Simulation summary

According to GFN1-xTB (tight binding), 2H-WSe<sub>2</sub> has a lowest optical phonon at the zone centre (negative if imaginary) of 23.69 cm⁻¹.
At the PET-MAD-S 1.6+D3(BJ) (machine-learned potential) level, Cs<sub>2</sub>Ca<sub>2</sub>Cl<sub>5</sub>Br (Cmmm) (remark: without LO-TO splitting) shows a highest zone-center phonon frequency of 283 cm⁻¹.
At the PBEsol level, a sheet of cadmium iodide (CdI<sub>2</sub>) shows a mean electron effective mass of 0.44 electron masses.
According to r²SCAN, MoWS<sub>3</sub>Se (Pm) has a calculated band gap of 0.99 eV.
According to SevenNet-0 (machine-learned potential), thallium indium phosphide (TlIn<sub>3</sub>P<sub>4</sub>) (P3m1) has a formation energy of -0.10 eV per atom.
According to PBE, MnFeNiO4 (Imma) (at 7.5 GPa) has a net magnetic moment of 0.14 μB per atom.
According to PBEsol, GaP (R-3m) has a volume of 20.2 Å³ per atom. Measurements on GaP (F-43m) find a volume of 20.24 Å³/atom (diffraction).
According to HSE06@PBE, tantalum niobium oxide (TaNbO<sub>5</sub>) (Pmm2) (under +1.2% shear between [100] and [010]) has a calculated band gap of 3.87 eV.
According to LDA, SiSn (I-4m2) has a volume of 20.6 Å³ per atom.
At the PET-MAD-S 1.6 (machine-learned potential) level, MoSi2C3 (P3m1) shows a shear modulus (Hill average) of 127.2 GPa, a Young's modulus (Hill average) of 317.5 GPa, an elastic constant C11 of 414.1 GPa, an elastic constant C12 of 117.5 GPa, an elastic constant C13 of 93.61 GPa and an elastic constant C33 of 454.4 GPa.
According to PBEsol, intermetallic FeCo<sub>3</sub> (Cmmm) (uniaxial strain ∥ [001]: +2.25%) has a density of states within about 0.2 eV of the Fermi level of 1.077 states/eV per atom, a mean Fermi velocity of 2.917 10⁵ m/s, a spin polarisation near the Fermi level of -61.12 %, a largest spin moment on one atom of 2.467 μB, an energy relative to the unstrained cell of 3.945 meV/atom and a uniaxial stress, positive in tension of 5.165 GPa.
According to PBE+D3(BJ), W2S3Se (P3m1) (+1% biaxial strain in the (0001) plane, other dimensions held) has a lowest optical phonon at the zone centre (negative if imaginary) of 27.18 cm⁻¹.
According to HSE06, YIn5N6 (P2/m) has a calculated smallest direct gap of 1.058 eV.
According to r²SCAN, 4H diamond (C) (P6<sub>3</sub>/mmc) has a shear modulus (Hill average) of 551.4 GPa, a Young's modulus (Hill average) of 1175 GPa, an elastic constant C11 of 1223 GPa, an elastic constant C12 of 94.29 GPa and an elastic constant C13 of 32.25 GPa. In experiments on C (diamond, Fd-3m), the shear modulus is 536 GPa (isotropic-solid value) and the Young's modulus is 1140 GPa.
According to PET-OMAD-S (machine-learned potential), Sn8STe7 (Pmmm) has a volume of 30.1 Å³ per atom.
At the HSE06@PBE level, cadmium zinc sulfide (CdZn<sub>2</sub>S<sub>3</sub>) (P3m1) (uniaxial strain ∥ [1-100]: -1.2%) shows a calculated band gap of 2.41 eV.
At the PBEsol level, CdSnGe2O7 (C2) (-2% uniaxial strain along [100]) shows a hole mass (harmonic mean over directions) of 2.353 m_e, an energy relative to the unstrained cell of 2.164 meV/atom and a uniaxial stress, positive in tension of -2.545 GPa.
At the revTPSS level, intermetallic Al<sub>2</sub>Cu (I4/mcm) (at a pressure of 9 GPa) shows a density of states within about 0.2 eV of the Fermi level of 0.324 states/eV per atom.
According to revPBE, Cu2AuBi (F-43m) (remark: doubtful: the k-mesh, or the interpolation on it, may be too coarse) has a density of states within about 0.2 eV of the Fermi level of 0.465 states/eV per atom and a mean Fermi velocity of 7.248 10⁵ m/s.
At the vdW-DF-cx level, GeSi<sub>3</sub> (Cm) ([001] axis strained by +2%, remaining dimensions unchanged) shows a calculated smallest direct gap of 0.377 eV.
According to optB88-vdW, intermetallic Cu<sub>2</sub>MnSn (Cmcm) has a density of states within about 0.2 eV of the Fermi level of 0.520 states/eV per atom, a spin polarisation near the Fermi level of -25.68 % and a largest spin moment on one atom of 3.365 μB. As measured, Cu2MnSn (Heusler, Fm-3m) has an ordered moment of 4.1 μB (for Mn).
According to GW (G₀W₀@PBE), tin sulfide (SnS) (P6<sub>3</sub>mc) has a calculated smallest direct gap of 0.933 eV. As measured, SnS (orthorhombic layered Pmcn, Pnma) has a smallest direct gap of 1.29 eV (300 K, polarised photoluminescence).
At the AM05 level, strontium zirconium oxide (SrZrO<sub>3</sub>) (R3m) shows a calculated band gap of 3.33 eV.
According to MACE-MPA-0 (machine-learned potential), SrPbSn2O6 (P4/mmm) has an elastic constant C44 of 76.48 GPa.
According to PBE, lead zirconium tin oxide (Pb<sub>2</sub>ZrSnO<sub>6</sub>) (I4mm) ((001) plane strained biaxially by +0.5%) has a lattice constant a of 5.918 Å, a lattice constant c of 8.368 Å, a density of 8.164 g/cm³, a mean distance to the nearest neighbour of 2.167 Å, a shortest distance from Pb to its first shell of neighbours of 2.607 Å and a longest distance from Pb to its first shell of neighbours of 2.608 Å.
According to GFN1-xTB (tight binding), bcc Nb has a volume of 19.1 Å³ per atom. Measurements on Nb (Im-3m) find a volume of 18.07 Å³/atom (diffraction).
According to WC, lead hafnium oxide (PbHfO<sub>3</sub>) (R3m) ((0001) plane strained biaxially by +2%) has a calculated band gap of 2.86 eV. In the lab, unstrained PbHfO3 (perovskite, Pbam) shows a band gap of 3.4 eV (optical measurement).
According to r²SCAN, SnGeGaSb<sub>3</sub>Te<sub>8</sub> (Pm) (remark: doubtful: it includes the strain energy of another functional's geometry) has a formation energy of -0.03 eV per atom.
At the MACE-MPA-0 (machine-learned potential) level, Lu<sub>2</sub>SbBi (R-3m) (remark: without LO-TO splitting) shows a highest zone-center phonon frequency of 135 cm⁻¹.
According to rigid-ion Morse (force field), wurtzite MgO (uniaxial strain ∥ [11-20]: -0.8%) has an energy relative to the unstrained cell of 0.174 meV/atom and a uniaxial stress, positive in tension of -0.584 GPa.
According to PET-MAD-S 1.6 (machine-learned potential), scandium gold germanide (ScAuGe) (F-43m) has a volume of 20.3 Å³ per atom. Measurements on ScAuGe (P63mc) find a volume of 18.34 Å³/atom (diffraction).
According to PBE0@PBE, magnesium zinc oxide (MgZnO<sub>2</sub>) (Cm) (uniaxial strain ∥ [100]: -1.5%) has a calculated band gap of 4.32 eV. As measured, Mg0.5Zn0.5O (alloy) has a band gap of 4.5 eV (film).